DFT results

MgAu5P (space group P4/mmm) by WC (remark: doubtful: it includes the strain energy of another functional's geometry) → formation energy -0.12 eV/atom
ScPtPdCu (space group Pmmm, orthorhombic) by optB88-vdW (remark: doubtful: it includes the strain energy of another functional's geometry) → formation energy -0.85 eV/atom
SnAl<sub>2</sub>C (space group R-3m, rhombohedral), on the lattice of GaAl2C by DFT-LDA → density of states within about 0.2 eV of the Fermi level 0.209 states/eV per atom, mean Fermi velocity 11.17 10⁵ m/s
Pd<sub>6</sub>NiBi (space group P4/mmm, tetragonal), +2% uniaxial strain along [001] by r2SCAN meta-GGA → magnetic moment 0.26 μB/atom
Ni4RhAl5 (space group P4/mmm) by PET-OMat-S (machine-learned potential) → volume 12.3 Å³/atom
Cr<sub>4</sub>Mn<sub>2</sub>CAs (space group P-3m1, trigonal) by r2SCAN meta-GGA → bulk modulus 200 GPa
ZnGa2S2TeSe (space group P1), -0.8% uniaxial strain along [001] by HSE06 hybrid DFT → calculated smallest direct gap 2.497 eV, median energy of the optical transitions 6.325 eV, energy relative to the unstrained cell 0.419 meV/atom, uniaxial stress, positive in tension -0.615 GPa
P<sub>2</sub>O<sub>3</sub> (space group P2<sub>1</sub>/m, monoclinic) by rev-vdW-DF2 → volume 15.0 Å³/atom [experimental value: volume 16.60 Å³/atom (diffraction)]
C<sub>6</sub>H<sub>18</sub>Cl<sub>4</sub>P<sub>2</sub>Si (space group P2<sub>1</sub>/c, monoclinic), at 2 GPa by rVV10 (remark: doubtful) → electron effective mass 2.52 m_e
In<sub>2</sub>Ga<sub>2</sub>Te<sub>3</sub>S<sub>3</sub> (space group Cm, monoclinic) by rev-vdW-DF2 (remark: doubtful: the gap is so narrow that the bands may be crossed or inverted) → calculated band gap 0.13 eV
Mn4RhPt (space group F-43m) by SCAN (remark: not the ground state) → calculated band gap 0.00 eV
BaSrZnLaTe4 (space group P2/m) by HISS → calculated band gap 0.00 eV